Relaxed structures from a DFT study of Gd on B's site in BAs (F-43m)

They can include metastable forms and reference structures, such as a clean host or a free molecule. Learned potentials proposed many of the starting structures, and made any amorphous part.

A periodic cell (As27B26Gd, charge +2), relaxed in r2SCAN with forces of up to 0.18 eV/Å left:
54
Lattice="-7.1767 0 7.1767 0 7.1767 7.1767 -7.1767 7.1767 0" pbc="T T T"
Gd -7.183 7.189 0.892
As -3.587 3.59 3.509
As -6.01 6.012 3.522
As -8.341 8.347 3.524
B -2.382 2.388 4.686
B -4.792 4.794 4.685
B -7.175 7.179 4.758
As -5.99 3.636 5.899
As -3.636 5.996 5.896
As -10.715 8.362 5.897
As -8.361 10.723 5.9
As -8.368 5.985 5.951
As -5.982 8.373 5.95
B -4.714 2.461 6.954
B -2.464 4.72 6.955
B -7.162 4.801 7.145
B -9.554 7.19 7.145
B -4.796 7.169 7.145
B -7.188 9.557 7.145
As -8.366 3.607 8.318
As -10.748 5.987 8.318
As -3.601 8.37 8.319
As -5.984 10.751 8.318
As -5.985 5.99 8.351
As -8.365 8.368 8.351
As -10.764 10.767 8.451
As -12.634 8.898 8.61
As -8.893 12.634 8.609
B -9.555 4.798 9.535
B -4.795 9.559 9.535
B -7.143 2.477 9.557
B -4.826 4.831 9.6
B -2.466 7.149 9.557
B -11.885 7.207 9.554
B -7.175 7.179 9.553
B -9.524 9.528 9.599
B -7.206 11.883 9.554
As -8.369 5.985 10.74
As -5.981 8.372 10.74
As -10.713 8.366 10.816
As -8.36 10.714 10.818
As -13.168 10.824 10.82
As -10.815 13.169 10.818
B -7.187 4.821 11.964
B -9.541 7.166 11.954
B -4.811 7.191 11.958
B -7.163 9.54 11.959
B -11.954 9.579 11.961
B -9.574 11.956 11.962
As -8.379 8.376 13.119
As -13.151 13.162 13.13
As -10.764 10.767 13.156
B -9.566 9.57 14.309
B -11.959 11.964 14.31

A periodic cell (As27B26Gd, charge -2), relaxed in r2SCAN with forces of up to 0.36 eV/Å left:
54
Lattice="-7.1767 0 7.1767 0 7.1767 7.1767 -7.1767 7.1767 0" pbc="T T T"
Gd -6.45 6.466 0.188
B -2.456 0.066 2.444
B -0.065 2.462 2.446
As -6.029 6.029 3.548
As -3.614 3.615 3.561
As -8.418 8.42 3.585
B -4.722 0.094 4.788
B -2.437 2.433 4.817
B -0.097 4.733 4.801
B -9.551 4.79 4.769
B -4.822 4.822 4.752
B -7.211 7.214 4.775
B -4.79 9.556 4.771
As -6.006 3.618 5.959
As -8.386 6.007 5.968
As -3.617 6.004 5.959
As -10.794 8.423 6.007
As -6.007 8.389 5.968
As -8.425 10.794 6.007
B -4.783 2.486 7.198
B -7.198 4.809 7.179
B -2.486 4.78 7.197
B -9.577 7.217 7.181
B -4.807 7.2 7.177
B -7.219 9.578 7.181
As -10.763 6.014 8.32
As -6.016 10.766 8.315
As -8.396 3.593 8.354
As -5.996 5.997 8.37
As -8.378 8.381 8.368
As -3.591 8.4 8.351
As -10.8 10.798 8.371
As -13.109 8.643 8.501
As -8.635 13.105 8.495
B -4.806 9.598 9.548
B -9.592 4.807 9.554
B -4.811 4.811 9.591
B -11.965 7.241 9.578
B -7.187 7.185 9.593
B -9.581 9.583 9.563
B -7.241 11.967 9.575
As -8.389 5.982 10.766
As -10.753 8.364 10.758
As -5.981 8.389 10.76
As -13.23 10.766 10.767
As -8.359 10.754 10.756
As -10.755 13.226 10.757
B -9.565 7.197 11.964
B -7.194 9.563 11.963
As -12.607 12.616 12.544
As -10.657 10.661 13.123
As -8.259 8.257 13.154
B -9.477 9.482 14.322
B -11.803 11.812 14.322

A periodic cell (As27B26Gd, charge -1, atomic moments summing to 0.5 μB), relaxed in r2SCAN with forces of up to 0.49 eV/Å left:
54
Lattice="-7.1767 0 7.1767 0 7.1767 7.1767 -7.1767 7.1767 0" pbc="T T T"
Gd -6.492 6.517 0.299
B -2.46 0.062 2.443
B -0.057 2.464 2.442
As -3.61 3.611 3.562
As -6.025 6.026 3.553
As -8.405 8.409 3.577
B -4.731 0.086 4.762
B -2.425 2.425 4.798
B -0.083 4.74 4.77
B -9.556 4.792 4.771
B -4.817 4.817 4.75
B -7.207 7.209 4.774
B -4.792 9.56 4.774
As -6.003 3.615 5.952
As -8.384 6 5.966
As -3.615 6.002 5.953
As -10.788 8.418 5.991
As -6 8.385 5.965
As -8.417 10.79 5.992
B -4.769 2.49 7.175
B -7.191 4.806 7.172
B -2.492 4.764 7.175
B -9.577 7.21 7.168
B -4.805 7.192 7.172
B -7.21 9.576 7.168
As -8.39 3.594 8.35
As -10.758 6.006 8.329
As -3.592 8.393 8.348
As -6.006 10.76 8.325
As -5.994 5.994 8.367
As -8.38 8.382 8.365
As -10.796 10.792 8.364
As -13.055 8.686 8.519
As -8.687 13.052 8.52
B -4.799 9.59 9.548
B -9.586 4.8 9.553
B -4.81 4.811 9.584
B -11.948 7.242 9.581
B -7.186 7.186 9.579
B -9.581 9.582 9.562
B -7.243 11.951 9.577
As -8.39 5.985 10.758
As -10.745 8.369 10.771
As -5.985 8.391 10.755
As -8.365 10.747 10.767
As -13.22 10.768 10.767
As -10.761 13.219 10.762
B -9.557 7.195 11.969
B -7.195 9.555 11.968
As -12.671 12.68 12.586
As -10.672 10.676 13.128
As -8.264 8.26 13.169
B -9.49 9.493 14.321
B -11.829 11.835 14.312

A periodic cell (As27B26Gd, charge +1, atomic moments summing to 0.7 μB), relaxed in r2SCAN with forces of up to 0.15 eV/Å left:
54
Lattice="-7.1767 0 7.1767 0 7.1767 7.1767 -7.1767 7.1767 0" pbc="T T T"
Gd -7.188 7.189 0.869
As -3.587 3.59 3.52
As -5.996 5.998 3.542
As -8.356 8.361 3.547
B -2.391 2.397 4.715
B -4.784 4.786 4.712
B -7.175 7.179 4.765
As -5.996 3.611 5.9
As -3.61 5.999 5.898
As -10.742 8.359 5.901
As -8.354 10.748 5.903
As -8.373 5.981 5.95
As -5.977 8.377 5.95
B -4.737 2.443 6.98
B -2.439 4.741 6.98
B -7.163 4.792 7.142
B -9.562 7.19 7.142
B -4.788 7.167 7.142
B -7.187 9.565 7.142
As -8.368 3.6 8.319
As -10.754 5.985 8.321
As -5.982 5.986 8.344
As -8.369 8.372 8.344
As -3.596 8.372 8.32
As -5.982 10.757 8.32
As -10.764 10.768 8.353
As -12.629 8.905 8.687
As -8.896 12.631 8.686
B -9.557 4.796 9.536
B -7.175 7.179 9.543
B -4.792 9.561 9.536
B -7.172 2.467 9.578
B -4.805 4.809 9.565
B -11.894 7.18 9.573
B -2.458 7.177 9.577
B -9.546 9.55 9.564
B -7.178 11.893 9.574
As -8.366 5.987 10.738
As -5.982 8.37 10.738
As -10.712 8.365 10.793
As -8.359 10.713 10.794
As -13.168 10.824 10.797
As -10.817 13.171 10.796
B -9.545 7.181 11.944
B -7.178 9.545 11.949
B -11.954 9.579 11.949
B -9.573 11.956 11.949
B -7.172 4.816 11.954
B -4.809 7.176 11.95
As -8.378 8.375 13.11
As -10.763 10.767 13.145
As -13.152 13.162 13.125
B -9.568 9.571 14.303
B -11.957 11.961 14.305

A periodic cell (As27B26Gd), relaxed in r2SCAN with forces of up to 0.28 eV/Å left:
54
Lattice="-7.1767 0 7.1767 0 7.1767 7.1767 -7.1767 7.1767 0" pbc="T T T"
Gd -0.285 0.579 0.63
B -4.728 7.096 2.381
As -3.567 3.566 3.503
As -5.987 5.943 3.507
As -8.345 8.346 3.55
B -2.379 2.382 4.716
B -4.767 4.762 4.707
B -7.147 7.147 4.732
As -5.986 3.57 5.877
As -8.361 5.964 5.912
As -3.563 5.958 5.89
As -10.753 8.349 5.896
As -5.955 8.355 5.916
As -8.342 10.749 5.899
B -4.752 2.422 7.031
B -2.418 4.713 7.054
B -7.143 4.777 7.1
B -4.755 7.145 7.097
B -9.555 7.167 7.114
B -7.161 9.546 7.11
As -8.338 3.589 8.285
As -10.751 5.96 8.294
As -5.952 5.966 8.302
As -3.552 8.338 8.273
As -8.356 8.357 8.303
As -5.954 10.739 8.289
As -10.747 10.761 8.254
As -8.558 12.805 8.487
As -12.597 8.847 8.786
B -9.547 4.766 9.503
B -4.758 4.784 9.511
B -7.155 7.161 9.496
B -9.557 9.544 9.497
B -4.749 9.542 9.484
B -7.147 11.854 9.549
B -9.582 14.295 9.543
B -7.145 2.489 9.622
As -8.343 5.96 10.693
As -10.737 8.32 10.723
As -5.95 8.354 10.678
As -8.347 10.727 10.69
As -10.782 13.155 10.737
As -13.133 10.844 10.792
B -9.578 7.137 11.847
B -7.159 9.585 11.819
B -4.795 7.155 11.924
B -11.935 9.558 11.921
B -9.548 11.942 11.894
B -7.148 4.837 11.966
As -8.483 8.483 12.812
As -10.769 10.783 13.097
As -13.198 13.245 13.172
B -9.563 9.578 14.221
B -11.968 11.975 14.274

A periodic cell (As27B26Gd), relaxed in r2SCAN with forces of up to 0.27 eV/Å left:
54
Lattice="-7.1767 0 7.1767 0 7.1767 7.1767 -7.1767 7.1767 0" pbc="T T T"
Gd -0.541 0.52 0.646
B -2.385 4.746 2.368
B -4.707 7.105 2.446
As -3.583 3.554 3.554
As -5.982 5.952 3.566
As -8.356 8.331 3.595
B -2.436 7.129 4.7
B -4.779 4.752 4.763
B -7.161 7.14 4.785
B -9.569 9.542 4.763
B -4.788 9.547 4.776
B -7.174 11.988 4.82
As -5.985 3.556 5.943
As -3.585 5.955 5.945
As -10.765 8.338 5.949
As -8.375 5.955 5.966
As -5.978 8.354 5.968
As -8.365 10.739 5.951
B -4.734 2.418 7.11
B -2.446 4.702 7.112
B -7.161 4.761 7.148
B -4.785 7.137 7.149
B -4.83 11.98 7.149
B -9.567 7.157 7.167
B -7.182 9.542 7.167
As -8.355 3.568 8.326
As -10.763 5.946 8.344
As -3.59 8.332 8.327
As -10.775 10.746 8.313
As -5.974 10.738 8.345
As -5.977 5.954 8.352
As -8.375 8.351 8.359
As -12.755 8.615 8.632
As -8.647 12.726 8.629
B -7.175 7.151 9.547
B -4.774 9.534 9.543
B -9.572 9.547 9.551
B -14.304 9.612 9.625
B -11.967 11.939 9.56
B -7.138 11.857 9.617
B -9.638 14.282 9.629
As -8.367 5.947 10.735
As -5.973 8.342 10.737
As -10.758 8.326 10.759
As -8.354 10.735 10.759
As -13.165 10.804 10.81
As -10.832 13.136 10.81
B -7.16 9.586 11.875
B -9.572 11.941 11.956
B -12.014 14.322 11.998
As -8.555 8.527 12.796
As -10.813 10.786 13.137
As -13.262 13.239 13.232
B -9.61 9.589 14.256

A periodic cell (As27B26Gd), relaxed in r2SCAN with forces of up to 0.10 eV/Å left:
54
Lattice="-7.1767 0 7.1767 0 7.1767 7.1767 -7.1767 7.1767 0" pbc="T T T"
Gd -7.181 7.183 0.859
As -3.587 3.591 3.531
As -5.984 5.986 3.562
As -8.368 8.373 3.564
B -2.397 2.402 4.736
B -4.778 4.78 4.736
B -7.176 7.179 4.771
As -6.002 3.59 5.903
As -3.589 6.003 5.903
As -10.763 8.355 5.904
As -8.35 10.768 5.904
As -8.379 5.976 5.951
As -5.973 8.381 5.951
B -4.76 2.423 6.998
B -2.416 4.76 6.998
B -7.164 4.786 7.14
B -9.57 7.19 7.14
B -4.781 7.168 7.14
B -7.186 9.573 7.14
As -8.371 3.596 8.321
As -10.759 5.983 8.323
As -5.978 5.983 8.338
As -8.372 8.375 8.338
As -3.591 8.376 8.323
As -10.764 10.769 8.265
As -5.979 10.763 8.321
As -12.612 8.922 8.766
As -8.914 12.615 8.764
B -9.558 4.795 9.538
B -4.787 4.791 9.531
B -7.175 7.179 9.536
B -9.563 9.567 9.53
B -4.792 9.563 9.537
B -7.196 2.459 9.591
B -11.901 7.157 9.589
B -2.451 7.201 9.59
B -7.155 11.899 9.589
As -8.365 5.989 10.738
As -5.985 8.369 10.737
As -10.709 8.366 10.772
As -8.36 10.711 10.771
As -13.167 10.824 10.773
As -10.818 13.169 10.773
B -7.158 4.809 11.944
B -9.548 7.196 11.94
B -4.804 7.162 11.942
B -7.193 9.549 11.942
B -11.955 9.578 11.938
B -9.572 11.956 11.938
As -8.38 8.378 13.11
As -10.764 10.767 13.13
As -13.148 13.158 13.114
B -9.574 9.578 14.298
B -11.952 11.957 14.298

A periodic cell (As27B26Gd, charge +2), relaxed in HSE06 with forces of up to 0.10 eV/Å left:
54
Lattice="-7.1767 0 7.1767 0 7.1767 7.1767 -7.1767 7.1767 0" pbc="T T T"
Gd -7.179 7.187 0.911
As -3.587 3.591 3.511
As -6.011 6.014 3.526
As -8.34 8.345 3.528
B -2.382 2.389 4.688
B -4.793 4.793 4.688
B -7.175 7.179 4.764
As -5.994 3.637 5.898
As -8.37 5.984 5.949
As -3.639 5.998 5.895
As -10.712 8.36 5.895
As -5.981 8.374 5.949
As -8.357 10.721 5.899
B -4.708 2.466 6.953
B -2.468 4.715 6.953
B -7.165 4.8 7.147
B -9.554 7.187 7.147
B -4.796 7.17 7.147
B -7.186 9.558 7.147
As -8.366 3.605 8.317
As -10.75 5.987 8.319
As -5.988 5.993 8.347
As -8.363 8.365 8.347
As -3.601 8.37 8.319
As -5.984 10.753 8.317
As -10.764 10.768 8.459
As -12.626 8.908 8.607
As -8.901 12.626 8.606
B -9.557 4.796 9.535
B -4.793 9.562 9.535
B -7.142 2.475 9.558
B -4.828 4.832 9.6
B -2.465 7.148 9.557
B -11.887 7.21 9.555
B -7.176 7.179 9.554
B -9.523 9.526 9.6
B -7.208 11.885 9.555
As -8.37 5.984 10.736
As -5.981 8.374 10.736
As -10.716 8.365 10.813
As -8.359 10.715 10.815
As -13.168 10.821 10.817
As -10.813 13.17 10.815
B -7.188 4.819 11.961
B -9.543 7.165 11.953
B -4.809 7.193 11.955
B -7.163 9.54 11.959
B -11.953 9.58 11.962
B -9.574 11.955 11.961
As -8.379 8.373 13.116
As -13.15 13.164 13.121
As -10.763 10.768 13.159
B -9.565 9.568 14.309
B -11.962 11.967 14.309

A periodic cell (As27B26Gd, charge +1, net moment 1 μB), relaxed in HSE06 with forces of up to 0.14 eV/Å left:
54
Lattice="-7.1767 0 7.1767 0 7.1767 7.1767 -7.1767 7.1767 0" pbc="T T T"
Gd -7.186 7.187 0.873
As -3.587 3.591 3.524
As -5.997 5.999 3.548
As -8.354 8.359 3.55
B -2.39 2.396 4.719
B -4.784 4.786 4.718
B -7.175 7.179 4.77
As -5.999 3.612 5.904
As -8.375 5.979 5.948
As -3.611 6.001 5.902
As -10.74 8.357 5.903
As -5.976 8.379 5.948
As -8.352 10.747 5.905
B -4.736 2.442 6.987
B -2.439 4.74 6.987
B -7.167 4.793 7.144
B -9.563 7.187 7.144
B -4.787 7.171 7.144
B -7.184 9.566 7.144
As -8.369 3.599 8.32
As -10.756 5.984 8.321
As -5.983 5.988 8.338
As -8.368 8.371 8.338
As -3.594 8.373 8.322
As -10.764 10.768 8.345
As -5.981 10.759 8.32
As -12.621 8.912 8.699
As -8.905 12.623 8.698
B -9.559 4.794 9.537
B -7.175 7.179 9.541
B -4.791 9.564 9.537
B -7.171 2.467 9.581
B -4.804 4.809 9.559
B -11.894 7.18 9.577
B -2.458 7.177 9.58
B -9.546 9.55 9.558
B -7.178 11.892 9.578
As -8.367 5.987 10.732
As -5.984 8.371 10.732
As -10.712 8.365 10.79
As -8.361 10.712 10.79
As -13.166 10.824 10.793
As -10.817 13.169 10.792
B -7.173 4.814 11.95
B -9.547 7.178 11.942
B -4.805 7.179 11.945
B -7.177 9.546 11.947
B -11.954 9.578 11.948
B -9.573 11.956 11.947
As -8.384 8.378 13.101
As -10.763 10.767 13.143
As -13.146 13.16 13.109
B -9.568 9.572 14.302
B -11.958 11.963 14.302

A periodic cell (As27B26Gd), relaxed in HSE06 with forces of up to 0.16 eV/Å left:
54
Lattice="-7.1767 0 7.1767 0 7.1767 7.1767 -7.1767 7.1767 0" pbc="T T T"
Gd -0.553 0.526 0.644
B -2.385 4.748 2.368
B -4.707 7.109 2.445
As -3.58 3.555 3.557
As -5.977 5.949 3.566
As -8.355 8.328 3.595
B -2.435 7.132 4.7
B -4.78 4.75 4.767
B -7.163 7.134 4.782
B -9.567 9.541 4.765
B -4.789 9.548 4.779
B -7.166 11.991 4.824
As -5.987 3.556 5.948
As -3.583 5.956 5.946
As -10.765 8.338 5.949
As -8.362 10.739 5.948
As -8.377 5.952 5.963
As -5.979 8.347 5.963
B -4.73 2.42 7.114
B -2.445 4.698 7.115
B -7.164 4.762 7.151
B -4.785 7.137 7.151
B -9.569 7.153 7.164
B -7.179 9.54 7.164
As -8.354 3.567 8.329
As -10.763 5.947 8.343
As -3.591 8.329 8.329
As -10.774 10.746 8.319
As -5.972 10.736 8.341
As -5.98 5.955 8.351
As -8.375 8.347 8.351
As -12.755 8.614 8.628
As -8.644 12.723 8.628
B -7.178 7.152 9.549
B -9.57 9.541 9.55
B -4.772 9.537 9.544
B -14.305 9.608 9.626
B -11.968 11.942 9.561
B -7.137 11.855 9.618
B -9.632 14.281 9.626
As -8.365 5.945 10.737
As -5.97 8.341 10.735
As -10.761 8.326 10.759
As -8.353 10.731 10.755
As -13.164 10.804 10.806
As -10.829 13.14 10.808
B -7.158 9.585 11.875
B -9.573 11.937 11.952
B -12.015 14.319 11.999
As -8.565 8.539 12.793
As -10.814 10.789 13.142
As -13.271 13.252 13.24
B -9.614 9.591 14.263
B -12.012 11.987 14.323

A periodic cell (As27B26Gd, charge -2), relaxed in HSE06 with forces of up to 0.29 eV/Å left:
54
Lattice="-7.1767 0 7.1767 0 7.1767 7.1767 -7.1767 7.1767 0" pbc="T T T"
Gd -6.441 6.466 0.154
B -2.454 0.071 2.443
B -0.069 2.463 2.445
As -3.616 3.616 3.573
As -6.029 6.029 3.552
As -8.418 8.423 3.593
B -4.715 0.092 4.791
B -2.435 2.435 4.828
B -0.092 4.726 4.801
B -9.55 4.787 4.763
B -4.825 4.824 4.762
B -7.212 7.213 4.775
B -4.788 9.554 4.766
As -6.007 3.615 5.962
As -8.393 6.01 5.965
As -3.616 6.005 5.963
As -10.794 8.421 6.014
As -6.009 8.394 5.964
As -8.421 10.796 6.014
B -4.786 2.484 7.205
B -7.199 4.814 7.175
B -2.485 4.781 7.205
B -9.578 7.215 7.184
B -4.812 7.199 7.175
B -7.218 9.577 7.183
As -8.399 3.6 8.35
As -10.769 6.006 8.322
As -3.597 8.4 8.348
As -6.008 10.772 8.316
As -6.002 6.002 8.374
As -8.382 8.384 8.374
As -10.804 10.8 8.374
As -13.12 8.636 8.5
As -8.628 13.115 8.495
B -9.594 4.806 9.558
B -4.814 4.817 9.596
B -11.976 7.234 9.569
B -7.189 7.188 9.601
B -9.586 9.585 9.564
B -4.804 9.599 9.551
B -7.235 11.975 9.567
As -10.757 8.355 10.75
As -8.352 10.754 10.747
As -8.39 5.977 10.771
As -5.974 8.391 10.767
As -13.231 10.759 10.763
As -10.749 13.23 10.756
B -9.567 7.198 11.962
B -7.198 9.563 11.963
As -12.58 12.591 12.524
As -8.266 8.26 13.15
As -10.657 10.661 13.123
B -9.479 9.483 14.321
B -11.802 11.811 14.323

A periodic cell (As27B26Gd, charge -1, net moment 1 μB), relaxed in HSE06 with forces of up to 0.17 eV/Å left:
54
Lattice="-7.1767 0 7.1767 0 7.1767 7.1767 -7.1767 7.1767 0" pbc="T T T"
Gd -6.488 6.496 0.306
B -2.458 0.067 2.439
B -0.064 2.465 2.438
As -3.612 3.614 3.566
As -6.025 6.025 3.554
As -8.405 8.409 3.577
B -4.73 0.083 4.764
B -2.424 2.426 4.798
B -0.08 4.739 4.77
B -9.558 4.792 4.77
B -4.818 4.818 4.754
B -7.207 7.21 4.772
B -4.792 9.562 4.77
As -6.006 3.617 5.954
As -8.385 6.003 5.96
As -3.617 6.005 5.954
As -10.783 8.419 5.993
As -6.001 8.387 5.96
As -8.416 10.786 5.994
B -4.766 2.493 7.173
B -7.192 4.81 7.171
B -2.491 4.765 7.173
B -9.575 7.208 7.167
B -4.808 7.194 7.171
B -7.208 9.575 7.167
As -8.393 3.599 8.343
As -10.757 6.003 8.33
As -3.596 8.395 8.342
As -6.003 10.757 8.328
As -5.997 5.999 8.366
As -8.384 8.386 8.367
As -10.798 10.798 8.366
As -13.051 8.693 8.523
As -8.685 13.05 8.522
B -9.585 4.799 9.556
B -4.814 4.816 9.589
B -11.953 7.237 9.576
B -7.188 7.188 9.58
B -9.585 9.585 9.562
B -4.797 9.588 9.554
B -7.238 11.952 9.576
As -8.392 5.988 10.76
As -10.744 8.365 10.767
As -5.986 8.392 10.758
As -8.364 10.743 10.767
As -13.223 10.764 10.762
As -10.757 13.223 10.758
B -9.557 7.197 11.974
B -7.197 9.554 11.974
As -12.656 12.664 12.577
As -10.674 10.676 13.127
As -8.262 8.257 13.177
B -9.491 9.493 14.32
B -11.833 11.836 14.316

A periodic cell (As27B26Gd, charge +2), relaxed in DD-RSH-CAM with forces of up to 0.14 eV/Å left:
54
Lattice="-7.1767 0 7.1767 0 7.1767 7.1767 -7.1767 7.1767 0" pbc="T T T"
Gd -7.179 7.187 0.916
As -3.587 3.591 3.511
As -6.011 6.014 3.528
As -8.34 8.345 3.53
B -2.382 2.389 4.689
B -4.793 4.793 4.688
B -7.175 7.179 4.766
As -5.995 3.638 5.898
As -8.37 5.983 5.949
As -3.64 5.999 5.894
As -10.712 8.359 5.895
As -5.98 8.375 5.949
As -8.356 10.721 5.898
B -4.708 2.465 6.951
B -2.467 4.716 6.951
B -7.165 4.8 7.147
B -9.555 7.187 7.147
B -4.796 7.171 7.148
B -7.186 9.558 7.147
As -8.366 3.604 8.316
As -10.751 5.987 8.318
As -5.988 5.993 8.346
As -8.363 8.365 8.346
As -3.599 8.371 8.318
As -5.984 10.754 8.316
As -10.764 10.768 8.458
As -12.621 8.914 8.614
As -8.906 12.621 8.613
B -9.558 4.795 9.534
B -4.792 9.563 9.534
B -7.145 2.474 9.558
B -4.829 4.833 9.601
B -11.889 7.207 9.555
B -7.176 7.179 9.553
B -2.463 7.151 9.558
B -9.523 9.525 9.6
B -7.205 11.886 9.556
As -8.37 5.984 10.734
As -5.98 8.374 10.733
As -10.716 8.365 10.813
As -8.358 10.715 10.815
As -13.169 10.821 10.817
As -10.813 13.17 10.814
B -7.189 4.821 11.961
B -9.542 7.164 11.952
B -4.81 7.194 11.954
B -7.162 9.539 11.958
B -11.953 9.58 11.962
B -9.574 11.955 11.961
As -8.376 8.37 13.114
As -13.153 13.167 13.12
As -10.763 10.768 13.159
B -9.563 9.566 14.307
B -11.963 11.968 14.307

A periodic cell (As27B26Gd, charge +1, net moment 1 μB), relaxed in DD-RSH-CAM with forces of up to 0.16 eV/Å left:
54
Lattice="-7.1767 0 7.1767 0 7.1767 7.1767 -7.1767 7.1767 0" pbc="T T T"
Gd -7.187 7.186 0.886
As -3.587 3.591 3.523
As -5.997 5.999 3.55
As -8.354 8.359 3.552
B -2.39 2.397 4.719
B -4.784 4.786 4.718
B -7.175 7.179 4.772
As -6 3.612 5.903
As -8.375 5.979 5.948
As -3.612 6.002 5.901
As -10.74 8.356 5.902
As -5.975 8.379 5.948
As -8.351 10.747 5.904
B -4.736 2.442 6.983
B -2.438 4.74 6.983
B -7.167 4.793 7.144
B -9.563 7.187 7.144
B -4.787 7.171 7.144
B -7.184 9.566 7.144
As -8.369 3.598 8.319
As -10.757 5.984 8.32
As -5.982 5.988 8.338
As -8.368 8.371 8.338
As -3.593 8.373 8.32
As -10.764 10.768 8.349
As -5.98 10.76 8.318
As -12.613 8.921 8.704
As -8.913 12.615 8.702
B -9.56 4.794 9.535
B -7.175 7.179 9.541
B -4.79 9.564 9.535
B -7.173 2.465 9.581
B -4.805 4.809 9.561
B -11.896 7.178 9.577
B -2.456 7.179 9.58
B -9.546 9.549 9.56
B -7.176 11.894 9.578
As -8.367 5.986 10.73
As -5.983 8.372 10.731
As -10.712 8.365 10.789
As -8.36 10.713 10.79
As -13.167 10.823 10.792
As -10.816 13.169 10.791
B -7.174 4.815 11.95
B -9.547 7.178 11.941
B -4.806 7.18 11.945
B -7.176 9.545 11.947
B -11.954 9.579 11.948
B -9.573 11.956 11.947
As -8.38 8.374 13.101
As -10.763 10.767 13.143
As -13.151 13.164 13.11
B -9.567 9.57 14.301
B -11.96 11.964 14.301

A periodic cell (As27B26Gd), relaxed in DD-RSH-CAM with forces of up to 0.25 eV/Å left:
54
Lattice="-7.1767 0 7.1767 0 7.1767 7.1767 -7.1767 7.1767 0" pbc="T T T"
Gd -0.549 0.524 0.653
B -2.385 4.747 2.368
B -4.708 7.105 2.445
As -3.58 3.556 3.556
As -5.979 5.951 3.565
As -8.355 8.329 3.597
B -2.435 7.129 4.699
B -4.78 4.75 4.766
B -7.163 7.135 4.784
B -9.568 9.542 4.764
B -4.788 9.547 4.779
B -7.166 11.991 4.824
As -5.988 3.557 5.946
As -3.584 5.957 5.944
As -10.765 8.337 5.947
As -8.36 10.738 5.946
As -8.377 5.952 5.963
As -5.978 8.347 5.963
B -4.732 2.42 7.109
B -2.445 4.699 7.109
B -7.163 4.762 7.151
B -4.785 7.137 7.151
B -9.568 7.153 7.164
B -7.179 9.54 7.164
As -8.354 3.568 8.327
As -10.763 5.945 8.341
As -3.59 8.329 8.328
As -10.774 10.745 8.316
As -5.971 10.736 8.339
As -5.979 5.954 8.351
As -8.375 8.347 8.351
As -12.747 8.625 8.639
As -8.656 12.715 8.639
B -7.177 7.152 9.548
B -9.57 9.541 9.55
B -4.772 9.537 9.544
B -14.308 9.611 9.629
B -11.967 11.941 9.56
B -7.134 11.855 9.617
B -9.635 14.285 9.63
As -8.365 5.944 10.735
As -5.969 8.341 10.734
As -10.76 8.325 10.758
As -8.352 10.731 10.753
As -13.163 10.804 10.807
As -10.83 13.138 10.808
B -7.156 9.585 11.874
B -9.572 11.937 11.953
B -12.015 14.319 12
As -8.567 8.541 12.789
As -10.812 10.787 13.141
As -13.273 13.254 13.24
B -9.613 9.591 14.265
B -12.012 11.986 14.321

A periodic cell (As27B26Gd, charge -2), relaxed in DD-RSH-CAM with forces of up to 0.28 eV/Å left:
54
Lattice="-7.1767 0 7.1767 0 7.1767 7.1767 -7.1767 7.1767 0" pbc="T T T"
Gd -6.438 6.463 0.179
B -2.458 0.075 2.446
B -0.073 2.467 2.447
As -6.031 6.031 3.549
As -3.615 3.616 3.569
As -8.42 8.424 3.591
B -4.722 0.091 4.791
B -2.437 2.435 4.826
B -0.091 4.733 4.803
B -9.549 4.787 4.763
B -4.825 4.824 4.757
B -7.213 7.214 4.774
B -4.788 9.554 4.766
As -6.009 3.617 5.958
As -8.392 6.009 5.963
As -3.618 6.007 5.959
As -10.794 8.42 6.012
As -6.009 8.393 5.962
As -8.42 10.795 6.012
B -4.785 2.486 7.199
B -7.199 4.814 7.175
B -2.487 4.781 7.198
B -9.577 7.215 7.183
B -4.812 7.201 7.175
B -7.217 9.576 7.182
As -8.4 3.6 8.348
As -10.763 6.007 8.322
As -3.597 8.402 8.346
As -6.01 10.765 8.316
As -6.002 6.002 8.371
As -8.381 8.383 8.372
As -10.804 10.8 8.371
As -13.113 8.647 8.507
As -8.638 13.108 8.501
B -9.593 4.805 9.56
B -4.815 4.816 9.593
B -11.972 7.234 9.571
B -7.188 7.188 9.599
B -9.585 9.585 9.562
B -4.804 9.598 9.553
B -7.234 11.972 9.569
As -8.352 10.752 10.747
As -8.389 5.98 10.769
As -10.754 8.356 10.75
As -5.978 8.391 10.764
As -13.23 10.763 10.764
As -10.752 13.228 10.756
B -9.565 7.198 11.964
B -7.198 9.561 11.964
As -12.581 12.592 12.527
As -10.655 10.659 13.12
As -8.26 8.254 13.155
B -9.477 9.481 14.322
B -11.8 11.807 14.326

A periodic cell (As27B26Gd, charge -1, net moment 1 μB), relaxed in DD-RSH-CAM with forces of up to 0.28 eV/Å left:
54
Lattice="-7.1767 0 7.1767 0 7.1767 7.1767 -7.1767 7.1767 0" pbc="T T T"
Gd -6.484 6.502 0.317
B -2.462 0.07 2.442
B -0.066 2.467 2.441
As -3.611 3.613 3.564
As -6.026 6.026 3.553
As -8.405 8.41 3.577
B -4.733 0.084 4.764
B -2.425 2.426 4.798
B -0.08 4.742 4.772
B -9.557 4.792 4.77
B -4.819 4.818 4.752
B -7.208 7.21 4.772
B -4.792 9.56 4.771
As -6.007 3.618 5.951
As -8.385 6.002 5.96
As -3.618 6.006 5.951
As -10.783 8.418 5.992
As -6.001 8.387 5.96
As -8.415 10.787 5.993
B -4.766 2.493 7.169
B -7.192 4.81 7.171
B -2.493 4.764 7.169
B -9.575 7.208 7.167
B -4.808 7.194 7.171
B -7.208 9.574 7.167
As -8.393 3.599 8.343
As -10.754 6.004 8.33
As -3.596 8.396 8.342
As -6.004 10.755 8.327
As -5.997 5.999 8.365
As -8.383 8.384 8.366
As -10.798 10.796 8.364
As -13.046 8.699 8.528
As -8.695 13.045 8.527
B -9.585 4.799 9.557
B -4.814 4.815 9.586
B -11.95 7.237 9.578
B -7.187 7.187 9.58
B -9.584 9.584 9.561
B -4.797 9.588 9.554
B -7.238 11.951 9.577
As -8.391 5.989 10.758
As -10.743 8.366 10.768
As -5.988 8.393 10.756
As -8.364 10.743 10.765
As -13.221 10.766 10.763
As -10.759 13.22 10.759
B -9.556 7.198 11.974
B -7.197 9.553 11.974
As -12.654 12.663 12.576
As -10.673 10.675 13.125
As -8.259 8.254 13.179
B -9.49 9.493 14.321
B -11.83 11.834 14.317
